Crystal; Space group; Case; Method; Remark; Result; experiment
Ga5C3N; P6_3mc; -; DFT-r2SCAN; -; atomic volume 12.2 Å³/atom; -
Heusler TiCo2Al; Fm-3m; (001)-plane biaxial strain: +3.6%, cell clamped out of plane; BLYP; -; magnetization M 0.25 μB per atom; unstrained TiCo2Al (Fm-3m): saturation moment per atom 0.185 μB
Sc4Ru intermetallic; I4/m; -; PET-MAD-S 1.6 (machine-learned potential); -; bulk modulus B 65 GPa; -
BeCdGeTe4; I-4; -; PET-MAD-S 1.6 (machine-learned potential); -; atomic volume 30.5 Å³/atom; -
lithium silver sulfide (LiAgS); Cmme; -; DFT-PBEsol; -; calculated lowest direct band-gap energy E_dir 2.142 eV; -
barium lanthanum zinc antimonide (BaLaZn2Sb2); P-3m1; -; DFT-PBEsol; doubtful; out-of-plane (c-axis) ρλ product 21.77 10⁻¹⁶ Ω m²; -
ZrSn2S3Se3; P3m1; biaxially strained by +1% in the (0001) plane; r²SCAN+D3(BJ); -; lowest zone-center optical phonon frequency (negative if imaginary) 19.98 1/cm; -
Hf2PdAl3 intermetallic; R-3m; -; OFR2; -; N(E) within ~0.2 eV of EF 0.823 states/eV per atom; -
YNi2Al; P63/mmc; -; MACE-MPA-0 (machine-learned potential); -; atomic volume 16.9 Å³/atom; -
Al7P6Sb; R3m; -; SevenNet-l3i5 (machine-learned potential); -; "c44 31.46 GPa; Poisson's ratio (Voigt–Reuss–Hill average) 0.291; Vickers hardness (empirical model) 5.442 GPa; polycrystalline longitudinal elastic wave velocity vl 6.750 km s⁻¹; polycrystalline shear wave velocity 3.664 km s⁻¹; Debye temperature derived from elastic moduli 434.8 K"; -
Mg3Zn4S5Se2; R3m; -; DFT-PBEsol; -; directionally averaged long-wavelength refractive index 2.336; -
vanadium iron fluoride (VFeF6); R-3; biaxially strained by +2% in the (0001) plane; PBEsol+DMFT; -; "largest screened d-shell local moment in the paramagnetic phase 4.860 μB; maximum instantaneous local moment of a d shell 4.873 μB"; -
ordered In0.5Ga0.5S; P3m1; -; r²SCAN+D3(BJ); -; atomic volume 23.9 Å³/atom; -
RuNiZn2 intermetallic; P4/mmm; in the FeNiZn2 lattice; SevenNet-0 (machine-learned potential); "doubtful: it relaxed to a cell whose proportions differ from the given one's by over 8%; without LO-TO splitting"; highest-frequency Γ mode without LO–TO splitting 236 1/cm; -
KYSSe; R3m; -; DFT-PBEsol; -; "c13 24.07 GPa; c33 70.46 GPa; c44 26.82 GPa; Poisson's ratio (Voigt–Reuss–Hill average) 0.237; polycrystalline longitudinal elastic wave velocity vl 4.619 km s⁻¹; polycrystalline shear wave velocity 2.711 km s⁻¹"; -
cinnabar-type mercuric selenide; -; -; DFT (LDA); -; atomic volume 24.2 Å³/atom; HgSe (F-43m): volume 27.98 Å³/atom (diffraction)